{"formula": "Mo5Al2C2N", "sg": "R-3m", "case": "at a pressure of 5 GPa", "xc": "r2SCAN", "volume [Å³/atom]": 12.4}
{"formula": "delafossite CuInO2", "sg": "R-3m", "case": "+1.5% shear strain between [1-100] and [11-20]", "xc": "PBEsol", "mean electron effective mass [m_e]": 0.50}
{"formula": "C10H12As2O8S2", "sg": "P-1", "xc": "r2SCAN", "remark": "doubtful: it includes the strain energy of another functional's geometry", "formation energy [eV/atom]": -0.40}
{"formula": "RhCo2Ni2Al5", "sg": "P4/mmm", "xc": "MACE-MPA-0 (machine-learned potential)", "volume [Å³/atom]": 12.2}
{"formula": "Sr2SnO4", "sg": "P4_2/ncm", "xc": "MS2", "mean electron effective mass [m_e]": 0.38}
{"formula": "MoAl", "sg": "Pmma", "xc": "OFR2", "density of states within about 0.2 eV of the Fermi level [states/eV per atom]": 0.553, "mean Fermi velocity [10⁵ m/s]": 5.260}
{"formula": "Cd4S3Se", "sg": "Pmn2_1", "xc": "Stillinger-Weber (force field)", "volume [Å³/atom]": 25.5}
{"formula": "BaPbSn2O6", "sg": "P4/mmm", "xc": "HSE06@PBE", "calculated band gap [eV]": 2.85}
{"formula": "Cr6AlP", "sg": "Pm-3", "xc": "PBEsol", "Poisson's ratio (Hill average)": 0.246, "longitudinal speed of sound in a polycrystal [km/s]": 8.179, "transverse speed of sound in a polycrystal [km/s]": 4.745, "elastic Debye temperature [K]": 700.6}
{"formula": "IrCoCu2Al6", "sg": "P3m1", "xc": "LDA", "density of states within about 0.2 eV of the Fermi level [states/eV per atom]": 0.257}
{"formula": "HgSnBi2", "sg": "Fm-3m", "xc": "MACE-MPA-0 (machine-learned potential)", "elastic constant C11 [GPa]": 43.31, "elastic constant C12 [GPa]": 50.87, "elastic constant C44 [GPa]": 11.47}
{"formula": "C15 LaOs2", "xc": "PBEsol+U", "calculated band gap [eV]": 0.00, "measured": "band gap = 0 eV (C15, a metal, no gap)"}
{"formula": "Ca3Al3Sn2NbO14", "sg": "P321", "xc": "HSE06", "calculated smallest direct gap [eV]": 4.867}
{"formula": "MnRuZn4", "sg": "Immm", "xc": "MACE-MPA-0 (machine-learned potential)", "remark": "not the ground state", "shear modulus (Hill average) [GPa]": 64.35, "Young's modulus (Hill average) [GPa]": 165.6, "Poisson's ratio (Hill average)": 0.287, "longitudinal speed of sound in a polycrystal [km/s]": 5.110, "transverse speed of sound in a polycrystal [km/s]": 2.795, "elastic Debye temperature [K]": 384.7}
{"formula": "Zr5MoSi4", "sg": "P4/m", "xc": "PET-OMAD-S (machine-learned potential)", "lowest optical phonon at the zone centre (negative if imaginary) [cm⁻¹]": 109.7}
{"formula": "PtCu", "sg": "Pmmn", "xc": "PBEsol", "volume [Å³/atom]": 13.5}
{"formula": "Co9AgCu2", "sg": "P-1", "case": "P-1-ordered, unlike-pair fraction 67%", "xc": "PBEsol", "volume [Å³/atom]": 11.1}
{"formula": "LaCoAs", "sg": "I4_1md", "case": "at the lattice parameters of LaPtAs", "xc": "LDA", "density of states within about 0.2 eV of the Fermi level [states/eV per atom]": 1.057, "spin polarisation near the Fermi level [%]": -32.55, "largest spin moment on one atom [μB]": 0.532}
{"formula": "Zn4N2Se", "sg": "Cmcm", "xc": "PBEsol", "calculated band gap [eV]": 0.00}
{"formula": "Sb4SSe3Te2", "sg": "R3m", "case": "biaxially strained by -3% in the (0001) plane, cell otherwise fixed", "xc": "rev-vdW-DF2", "energy relative to the unstrained cell [meV/atom]": 18.86, "mean in-plane stress, positive in tension [GPa]": -3.746}
{"formula": "RbKTiCl6", "sg": "I-4", "xc": "PBEsol", "remark": "without LO-TO splitting", "highest zone-center phonon frequency [cm-1]": 330}
{"formula": "CoNiFeCu", "sg": "Pmm2", "case": "(001)-plane biaxial strain: +3%", "xc": "CHGNet 0.3.0 (machine-learned potential)", "energy relative to the unstrained cell [meV/atom]": 9.991, "mean in-plane stress, positive in tension [GPa]": 4.750}
{"formula": "YFeIrSi2", "sg": "I-4m2", "xc": "HSE06", "calculated band gap [eV]": 0.00}
{"formula": "Hg3Zn3Se4Te2", "sg": "Cm", "xc": "r2SCAN", "remark": "doubtful: the gap is so narrow that the bands may be inverted", "mean electron effective mass [m_e]": 0.04}
{"formula": "NbMoSiC3", "sg": "P3m1", "case": "P3m1-ordered, unlike-pair fraction 43%", "xc": "PET-OMat-S (machine-learned potential)", "remark": "doubtful: a label or description may not fit the structure that was computed", "energy relative to the P3m1 order with 14% unlike pairs [meV/atom]": -11.87}
{"formula": "Sn2In2Te5", "sg": "P-3m1", "case": "P-3m1-ordered, unlike-pair fraction 29%", "xc": "HSE06", "calculated band gap [eV]": 0.00}
{"formula": "Pb5ZnSe5Te", "sg": "P3", "xc": "r2SCAN", "hole mass (harmonic mean over directions) [m_e]": 0.339}
{"formula": "Hf3Ta2WN6", "sg": "P3m1", "case": "+3% [11-20] uniaxial strain", "xc": "r2SCAN", "lattice constant a [Å]": 3.011, "lattice constant c [Å]": 16.68, "density [g/cm³]": 14.51, "mean distance to the nearest neighbour [Å]": 2.187, "shortest distance from N to its first shell of neighbours [Å]": 2.156, "longest distance from N to its first shell of neighbours [Å]": 2.348}
{"formula": "MgCd2Hg2Te5", "sg": "Imm2", "xc": "GW (G0W0@r²SCAN)", "calculated smallest direct gap [eV]": 1.055}
{"formula": "Au2CdSnS4", "sg": "I-42m", "xc": "LDA", "formation energy [eV/atom]": -0.28}
{"formula": "BeAg2HfS4", "sg": "I-42m", "xc": "PBEsol", "shear modulus (Hill average) [GPa]": 11.07, "Young's modulus (Hill average) [GPa]": 31.62, "elastic constant C11 [GPa]": 90.13, "elastic constant C12 [GPa]": 73.22, "elastic constant C13 [GPa]": 64.20}
{"formula": "Bi2O2Se", "sg": "I4/mmm", "case": "-0.75% [100] uniaxial strain", "xc": "HSE06", "lattice constant c [Å]": 12.26, "density [g/cm³]": 9.581, "mean distance to the nearest neighbour [Å]": 2.496, "shortest distance from Se to its first shell of neighbours [Å]": 3.279, "longest distance from Se to its first shell of neighbours [Å]": 3.887, "mean transverse strain [%]": 0.231, "measured": "unstrained Bi2O2Se (tetragonal layered, I4/mmm): a = 3.88, c = 12.16 Å"}